Calculated properties

compound, symmetry, case, functional, result, experiment
α-TiNBr, -, -, r2SCAN+D4, cell volume per atom 18.4 A^3/atom, volume 18.26 Å³/atom (diffraction)
Lu2CuPS2, "R3m, no. 160", -, r2SCAN meta-GGA, bulk modulus B 87 GPa, -
MnCrO3, "P-1, no. 2", -, r2SCAN+rVV10, maximum local magnetic moment 3.19 μB; μ0M 0.00 T, -
KLiFeSe2, "I-4m2, no. 119", -, r2SCAN meta-GGA, magnetic moment per atom 0.00 Bohr magnetons per atom, -
CuCr2Se4, "P-3m1, no. 164", -, r2SCAN meta-GGA, ρ_calc 5.75 g/cc; decomposition energy ΔEd (compound minus competing phases) 111 meV atom⁻¹; E_coh per atom 3.60 eV/atom; DOS(EF) 0.60 per eV per atom, "CuCr2Se4 (spinel, Fd-3m): density 5.818 g/cm³ (ceramic, X-ray density)"
Hf3Ta2Ge3C, "P63/mcm, no. 193", compare: mixture, BEEF-vdW against the same mixture, BEEF-vdW energy relative to the mixture of competing phases -61 meV atom⁻¹, -
Cs3Cl4, "I4/mmm, no. 139", -, DFT (PBE), ρ_calc 2.58 g/cc; decomposition energy ΔEd (compound minus competing phases) 23 meV atom⁻¹; E_coh per atom 2.85 eV/atom, -
LuCo2Si2, I4/mmm, -, DFT (PBE), bulk modulus B 154 GPa, -
Ca(HSO4)2·H2O, "C2, no. 5", -, the Bethe-Salpeter equation (on r2SCAN's bands), Eb^BSE (lowest singlet exciton) 1.547 eV; splitting between the lowest singlet and the first non-dark singlet 0.000 meV; singlet–triplet energy gap ΔEST 347.7 meV, -
Mg(ClO2)2·6H2O, "P42/nmc, no. 137", -, r2SCAN+rVV10, ΔHf -0.99 eV/atom, -
Ni2TiS4, C2/m, -, r2SCAN meta-GGA, cell volume per atom 16.1 A^3/atom, -
Co2SbTe, "P-6m2, no. 187", -, r2SCAN meta-GGA, magnetic energy difference ΔE = E_other − EFM (lowest-energy other order) 38 meV per magnetic atom, -
Li8Sb2O9, "P-1, no. 2", -, HSE06 hybrid DFT, theoretical VBM–CBM gap 4.88 eV, -
TlLaS2, "R-3m, no. 166", -, r2SCAN+rVV10, ΔHf -1.74 eV/atom, -
TiAuB, "P-3m1, no. 164", -, DFT (PBE), magnetic moment per atom 0.00 Bohr magnetons per atom, -
Ni2RuSe6, P21/c, -, r2SCAN meta-GGA, ΔHf -0.38 eV/atom, -
ThTiO4, "I41/amd, no. 141", -, HSE06 hybrid DFT, cell volume per atom 14.8 A^3/atom, -
La3MoN5, "I4/mcm, no. 140", -, r2SCAN+rVV10, theoretical VBM–CBM gap 0.95 eV, -
Al2TeSe2, "I41md, no. 109", -, r2SCAN+rVV10, ΔHf -0.85 eV/atom, -
AgCrS2, R-3m, -, HSE06 hybrid DFT, theoretical lowest direct bandgap 2.45 eV, -
Ba3V4O12, "Cmm2, no. 35", -, r2SCAN+U, maximum local magnetic moment 0.65 μB; μ0M 0.00 T; magnetic energy difference ΔE = E_other − EFM (lowest-energy other order) -31 meV per magnetic atom, -
NaNiMn2O6, "Cm, no. 8", -, DFT (PBE), ρ_calc 4.04 g/cc; E_coh per atom 4.71 eV/atom, -
TmMg5Tl3, "Amm2, no. 38", -, r2SCAN meta-GGA, ρ_calc 7.05 g/cc; DOS(EF) 0.28 per eV per atom, -
hexagonal BaZrSe3, P63/mmc, -, r2SCAN+D3, ΔHf -1.89 eV/atom, -